BaHfN2 (barium hafnium nitride) (P4/nmm, tetragonal)
functional: GGA-PBEsol
remark: without LO-TO splitting
highest Γ-point phonon frequency: 712 cm-1

LiSc2NbO6 (lithium scandium niobium oxide) (R3, rhombohedral), (0001)-plane biaxial strain: +1.5%
functional: GGA-PBEsol
softest optical mode frequency at q = 0 (negative if unstable): 156.3 cm-1

ordered MgS0.5Se0.5 (I-42d, tetragonal)
functional: r²SCAN
unit cell dimension a: 5.798 angstrom
c lattice constant: 11.57 angstrom
density: 2.726 g/cm3
mean nearest-neighbor separation: 2.483 angstrom

W3MoS3Se5 (P3m1), -2% biaxial strain in the (0001) plane
functional: rVV10
calculated min. direct gap: 1.016 eV

YAgO2 (yttrium silver oxide) (P6_3/mmc, hexagonal)
functional: HSE
calculated band-gap energy: 3.85 eV

In2At3 (I4_1/amd, tetragonal)
functional: HSE03
calculated band-gap energy: 0.00 eV

AgAlSiSe4 (I-4, tetragonal)
functional: GGA-PBEsol
elastic modulus C13: 32.53 GPa
elastic modulus C33: 56.06 GPa
elastic modulus C44: 29.64 GPa
Hill-averaged Poisson ratio: 0.270
longitudinal sound velocity vl (polycrystalline): 3.715 km/s
S-wave velocity of the polycrystalline material: 2.085 km/s

Pd-Fe-Co-Ag compound Pd6FeCoAg4 (I4/mmm, tetragonal)
functional: r2SCAN+rVV10
remark: not the ground state
volume: 15.0 Å3/atom

ScMn2Si2 (scandium manganese silicide) (I4/mmm, tetragonal)
functional: HISS
magnetic moment per atom: 1.56 μB per atom

CdO (P3m1)
functional: r²SCAN
softest optical mode frequency at q = 0 (negative if unstable): 27.93 cm-1
Tr(κL)/3 at 300 K: 8.954 W/m-K
300 K lattice thermal conductivity (LTC) transverse to the c axis: 9.500 W/m-K
isotopically pure lattice thermal conductivity κ_pure at 300 K, averaged over x, y and z: 9.256 W/m-K

MgYNS (P4/mmm, tetragonal)
functional: WC
conduction-band effective mass: 0.32 mₑ

Nb-Hf compound Nb5Hf (C2/m, monoclinic), -1% axial strain in the [100] direction
functional: r2SCAN+SOC
calculated band-gap energy: 0.00 eV

Pt3S8 (platinum sulfide) (R-3, rhombohedral)
functional: LAK
N(E) within ~0.4 eV of EF: 0.448 states/eV per atom

La3SnO (lanthanum tin oxide) (Pm-3m, cubic)
functional: GGA-PBEsol
compression modulus: 78 GPa

Cu2SiSe3 (Cmc2_1, orthorhombic)
functional: r²SCAN
mh* (harmonic average over directions): 0.661 mₑ

L12 ZrPt3 (Pm-3m, cubic)
functional: PET-OMAD-S (machine-learned potential)
volume: 15.9 Å3/atom
observed: volume 15.88 Å³/atom (diffraction)

LiAg2Si (Fm-3m)
functional: r²SCAN
volume: 15.1 Å3/atom

AcAgOSe (P4/nmm)
functional: vdW-DF-cx
enthalpy of formation: -2.08 eV atom⁻¹

Ba3Zn3AsP2H3 (R3)
functional: SG4
remark: doubtful: it includes the strain energy of another functional's geometry
enthalpy of formation: -0.69 eV atom⁻¹

YCuSe2 (C2/m)
functional: PET-OMAD-S (machine-learned potential)
remark: without LO-TO splitting
highest Γ-point phonon frequency: 207 cm-1

Mg-Au-Zn-Al compound MgAu2ZnAl (P3m1, trigonal)
functional: PET-MAD-S 1.6 (machine-learned potential)
enthalpy of formation: -0.41 eV atom⁻¹

InSb2AlP3As (Amm2, orthorhombic)
functional: GGA-PBEsol
enthalpy of formation: 0.10 eV atom⁻¹

ZnGeO3 (Amm2, orthorhombic), +2.4% axial strain in the [010] direction
functional: GGA-PBEsol
E(ε) − E(0): 4.998 meV/atom
uniaxial stress (+ tensile, − compressive): 4.739 GPa

RbBeSb (rubidium beryllium antimonide) (P-6m2, hexagonal)
functional: PET-OMAD-S (machine-learned potential)
enthalpy of formation: -0.20 eV atom⁻¹

GeSSe (P2_1/m, monoclinic)
functional: r2SCAN+rVV10
enthalpy of formation: -0.26 eV atom⁻¹

Ca-Ru-Au compound Ca3Ru2Au (P4/mmm, tetragonal)
functional: rMS-RPBEl
remark: doubtful
magnetic moment per atom: 0.36 μB per atom

Mg2TiO4 (magnesium titanium oxide) (C2/m, monoclinic), using the Mg2HfO4 cell parameters
functional: LDA
calculated min. direct gap: 2.596 eV

WMo2S5Te (P3m1, trigonal), (0001)-plane biaxial strain: -0.5%
functional: TASK
remark: doubtful: the gap is so narrow that the bands may be crossed or inverted
calculated min. direct gap: 0.774 eV

NbRuB (niobium ruthenium boride) (P-62m, hexagonal)
functional: HISS
calculated band-gap energy: 0.00 eV
observed: NbRuB (Pmma): band gap 0 eV (a metal, no gap)

LiAlO2 (lithium aluminum oxide) (R-3m, rhombohedral)
functional: SevenNet-l3i5+D3(BJ) (machine-learned potential)
enthalpy of formation: -2.61 eV atom⁻¹
observed: LiAlO2 (phase not stated): formation enthalpy -1188.7 kJ/mol (298 K)

LaSc3S4 (lanthanum scandium sulfide) (Pm-3m, cubic), (001)-plane biaxial strain: -0.75%
functional: r²SCAN
volume: 19.9 Å3/atom

LuAu2GaS4 (lutetium gold gallium sulfide) (I-4, tetragonal)
functional: GGA-PBEsol
conduction-band effective mass: 0.19 mₑ